Computed values

CdHg3O6Zn2 in P1, triclinic was studied in r2SCAN, where its polycrystalline shear modulus in the Voigt-Reuss-Hill approximation equals 12.58 GPa, its modulus of elasticity (Hill average) equals 36.16 GPa, its ω_max(Γ) of the simulation cell equals 519.5 1/cm, its νH equals 0.437, its polycrystalline longitudinal elastic wave velocity vl equals 3.621 km/s and its transverse sound velocity vt of the polycrystalline aggregate equals 1.209 km/s.

Within r2SCAN, IrTaZr2 in P4_2/mmc, tetragonal is found to have a mean atomic volume of 18.7 Å³/atom.

Within r2SCAN, GaIrMgTi in F-43m, cubic (remark: doubtful) is found to have a CBM effective mass of 1.32 m₀.

Within PBEsol, CaTe2 in I4/mcm (remark: without LO-TO splitting) is found to have an ω_max(Γ) of 181 1/cm.

BrCa2CuO2 in R-3m, rhombohedral was studied in r2SCAN, where its mean atomic volume equals 19.1 Å³/atom.

Mn3Mo in Immm, orthorhombic (-0.8% equibiaxial strain in (001)) was studied in PBEsol, where its length of lattice vector a equals 3.030 Å, its lattice parameter b equals 3.946 Å, its c equals 7.919 Å, its calculated density equals 9.146 g/cm³, its average nearest-neighbor distance equals 2.485 Å and its d_min(Mo–first shell) equals 2.488 Å.

Within HSE06, SrZnC2O6 in R-3 (-0.75% biaxial strain in the (10-10) plane) is found to have a computed Eg (direct) of 6.785 eV, an E_strained − E_unstrained of 0.532 meV/atom and an average in-plane stress (tensile positive) of -0.977 GPa.

Within r2SCAN, AgCa8Zn3 in P422, tetragonal is found to have a density of states within about 0.4 eV of the Fermi energy of 0.778 states/eV per atom.

Within PET-OMAD-S+D3(BJ) (machine-learned potential), β-Br2Sr is found to have a minimum optical phonon frequency ω_min at the Γ point (imaginary modes negative) of 116.3 1/cm.

Within r²SCAN-L, ordered Cd0.25Hg0.75SbAs in R3m, rhombohedral is found to have a density of states within about 0.4 eV of the Fermi energy of 0.352 states/eV per atom.

CdI4Na2 in Cmmm, orthorhombic was studied in MACE-MPA-0 (machine-learned potential), where its formation enthalpy equals -1.12 eV/atom.

Within HSE06, delafossite CuO2Sc in R-3m, rhombohedral (+1% equibiaxial strain in (11-20)) is found to have a mean atomic volume of 12.9 Å³/atom. As measured, unstrained CuO2Sc (R-3m) has a volume of 12.75 Å³/atom (diffraction).

Within PET-OMat-S (machine-learned potential), La3Sb2Se2Y in Pm, monoclinic is found to have a transverse sound velocity vt of the polycrystalline aggregate of 2.216 km/s and an elastic Debye temperature θD of 235.5 K.

CaP2O6 in C2/m was studied in optPBE-vdW, where its CBM effective mass equals 0.52 m₀.

Al2InP3 in Pmn2_1, orthorhombic was studied in PBEsol, where its bulk modulus B equals 79 GPa.

Within PBEsol, Hf2Ta3VC6 in P3m1 is found to have a formation enthalpy of -0.76 eV/atom.